First-principles data

Sr<sub>2</sub>NF (R-3m, No. 166) by PBE -> isotropic shear modulus μ (Hill approximation) 32.01 GPa, Young's modulus (Voigt–Reuss–Hill average) 80.19 GPa, elastic modulus C<sub>11</sub> 117.6 GPa, elastic modulus C<sub>12</sub> 32.25 GPa, elastic modulus C<sub>13</sub> 27.37 GPa
IrSb3 (Im-3), Ru substituting for Ir, 1 in 8 by PBEsol (remark: doubtful) -> net μ<sub>spin</sub> per cell 0.175 Bohr magnetons, maximum site-projected spin moment 0.057 Bohr magnetons
PbSn<sub>4</sub>Se<sub>5</sub>(110) slab (I4/mmm, No. 139), 6.0 Å film by HSE03 -> calculated smallest valence-to-conduction band gap at the same k-point 1.149 eV
NiAs-type PtSn (P63/mmc), (11-20) surface, 4.1 Å film by MACE-MPA-0 (machine-learned potential) -> surface energy 0.77 J m-2
HfZr<sub>2</sub>N<sub>3</sub>(001) slab (Immm, No. 71), 19.3 Å film by PBE (remark: doubtful: it includes the strain energy of another functional's geometry) -> surface energy 2.54 J m-2
MnFePBr (Pmm2, No. 25), freestanding sheet, 4 layers by LDA -> average DOS within approximately ±0.2 eV of the Fermi level 0.738 states/eV per atom, spin polarisation in the vicinity of the Fermi level 30.71 %, maximum site-projected spin moment 2.610 Bohr magnetons
HfSSe (P3m1), sheet, 2 layers by r2SCAN+rVV10 -> calculated smallest valence-to-conduction band gap at the same k-point 1.846 eV
MgZn2O3 (Imm2), neutral O vacancy (site 1 of 3), under +1% of biaxial strain in the (100) plane ({110} on the underlying cubic axes), 30-atom cell by PBEsol -> mean outward NN displacement Δr around the defect -0.205 Å, greatest distance moved by any host atom 0.222 Å
Mn(001) slab (Fm-3m, No. 225), 7.0 Å film by PBE (remark: doubtful) -> average DOS within approximately ±0.2 eV of the Fermi level 1.918 states/eV per atom
Ca<sub>5</sub>Si<sub>3</sub> (Fmmm, No. 69), tin atom occupying a silicon lattice site (8-fold site), 1 in 12 by PBEsol -> substitution energy -0.86 eV
Ti<sub>5</sub>Sn<sub>3</sub> (P6<sub>3</sub>/mcm, No. 193), neutral vacant tin site, 32-atom cell, Sn-rich by PBEsol -> formation energy 3.67 eV
hcp Ag by MACE-MPA-0 (machine-learned potential) -> average volume per atom 18.0 A^3/atom [experiment: volume = 17.81 Å³/atom (diffraction)]
MoO3-II (P21/m), sheet, 1 layer by PBEsol -> ionisation energy 8.27 eV [experiment: MoO3 (Pnma): ionisation energy = 9.5 eV]
InScNP(11-20) slab (R3m, No. 160), 7.5 Å film by PBE -> ionisation energy 4.94 eV
SnBi2Se3 (Immm) by PBE -> heat of formation -0.25 eV per atom
NaLiCO<sub>3</sub> (C2/m, No. 12) by PBEsol -> electron band mass 0.70 m0
ordered Zr<sub>0.4</sub>Ti<sub>0.6</sub>N (C2/m, No. 12) by PET-MAD-S 1.6 (machine-learned potential) -> average volume per atom 10.7 A^3/atom
P, freestanding sheet by HSE06 -> EA 3.97 eV
SnO (Pmn2<sub>1</sub>, No. 31), freestanding sheet, 1 layer by r2SCAN+D3(BJ) -> calculated bandgap energy 2.92 eV [experiment: SnO (P4/nmm): optical gap = 4.2 eV (nanostructure, 1 layer, electron energy-loss onset)]
TaNbAsP(100) slab (Imm2, No. 44), 8.3 Å film by PBE -> average DOS within approximately ±0.2 eV of the Fermi level 0.646 states/eV per atom
HfPt2Se5Te (Cm) by PET-OMat-S (machine-learned potential) (remark: doubtful: it relaxed to a cell whose proportions differ from the given one's by over 8%) -> isotropic shear modulus μ (Hill approximation) 9.37 GPa, Young's modulus (Voigt–Reuss–Hill average) 23.47 GPa, Poisson's ratio ν<sub>H</sub> in the Hill approximation 0.253, polycrystalline longitudinal elastic wave velocity v<sub>l</sub> 1.947 km/s, speed of sound (shear waves, polycrystal) 1.120 km/s, Debye temperature from elastic constants 123.5 K
ZrO2 (P42/nmc), (100) surface, 5.4 Å film by r2SCAN -> EA 1.94 eV [experiment: ZrO2 (phase not stated): electron affinity = 2.07 eV]
ordered Sn<sub>0.5</sub>Si<sub>0.5</sub>O<sub>2</sub>(100) slab (P-42<sub>1</sub>m, No. 113), 9.1 Å film by r2SCAN (remark: doubtful: it includes the strain energy of another functional's geometry) -> surface energy 1.10 J m-2
TaCuAl10 (P-1), neutral Al vacancy (next to 9 Al and 3 Cu), 36-atom cell, from the pure elements by PBEsol -> formation energy 0.32 eV
In<sub>2</sub>GaP<sub>3</sub>(100) slab (I-4m2, No. 119), 6.1 Å film by PBEsol -> EA 4.82 eV
HfSiO4 (F-43m), (110) surface, 8.7 Å film by HSE06@PBE -> calculated smallest valence-to-conduction band gap at the same k-point 2.532 eV
β-GaN(110) slab, 15.9 Å film by PBE (remark: doubtful: it includes the strain energy of another functional's geometry) -> surface energy 1.82 J m-2
CaF2 (Pnma), (001) surface, 13.9 Å film by PBEsol -> surface energy 0.54 J m-2 [experiment: CaF2 (Fm-3m): surface energy = 0.45 J/m² (experimental)]
Ti, film with its surfaces parallel to the (10-10) planes, about 13 Å thick, with Ta for the outermost Ti by LDA -> average DOS within approximately ±0.2 eV of the Fermi level 1.373 states/eV per atom
NbSe<sub>2</sub> (P6<sub>3</sub>/mmc, No. 194), neutral vacant niobium site, 24-atom cell by optB86b-vdW -> average DOS within approximately ±0.4 eV of the Fermi level 0.607 states/eV per atom
ordered MgS<sub>0.5</sub>Se<sub>0.5</sub>(11-20) slab (R3m, No. 160), 6.2 Å film by PBE -> EA 3.20 eV
LaAu<sub>3</sub>SnAl (P2/m, No. 10) by PBE -> average volume per atom 22.0 A^3/atom